| formula | symmetry | system | functional | remark | result | experiment |
|---|---|---|---|---|---|---|
| Fr₄Na₄Te₃Se | I4mm | - | DFT (r2SCAN) | - | cell volume per atom 40.2 Å³/atom | - |
| Ti₃Ru | Immm | - | MACE-MPA-0 (machine-learned potential) | - | ΔE_f -0.42 eV per atom | - |
| SrAu2AlSn | Imm2 | - | PET-OMat-S (machine-learned potential) | - | ΔE_f -0.58 eV per atom | - |
| ZrGeO4 | Cmmm | - | DFT (PBEsol) | - | cell volume per atom 11.1 Å³/atom | ZrGeO4 (I41/a): volume 10.41 Å³/atom (diffraction) |
| NaLuPoTe | R3̄m | - | PET-MAD-S 1.6+D3(BJ) (machine-learned potential) | - | cell volume per atom 30.3 Å³/atom | - |
| TiTaMoAl | Cmm2 | - | GAM | - | cell volume per atom 16.4 Å³/atom | - |
| bismuth orthoniobate | C2/c | ε_biax = +2% in the (001) plane | DFT (r2SCAN) | - | cell volume per atom 13.5 Å³/atom | unstrained BiNbO4 (P-1): volume 13.55 Å³/atom (diffraction) |
| WAlS4 | C2/m | - | DFT (r2SCAN) | - | cell volume per atom 19.0 Å³/atom | - |
| Ti₂ZrMo₂ | R3̄m | - | EAM (force field) | - | Voigt–Reuss–Hill shear modulus 59.21 GPa; E_VRH 157.0 GPa; c11 257.3 GPa; c12 113.1 GPa; c13 85.27 GPa; c33 268.1 GPa | - |
| CrSn₂ | P6₂22 | - | SevenNet-l3i5 (machine-learned potential) | not the ground state | cell volume per atom 20.9 Å³/atom | CrSn2 (Fddd): volume 19.60 Å³/atom (diffraction) |
| FrGaTe₂ | P6₃/mmc | - | hybrid DFT (HSE06) | - | calculated minimum direct band gap 0.693 eV | - |
| MgLu₂IrO₆ | R3̄ | - | DFT (PBEsol) | without LO-TO splitting | maximum zone-center phonon frequency (no LO-TO splitting) 686 cm⁻¹ | - |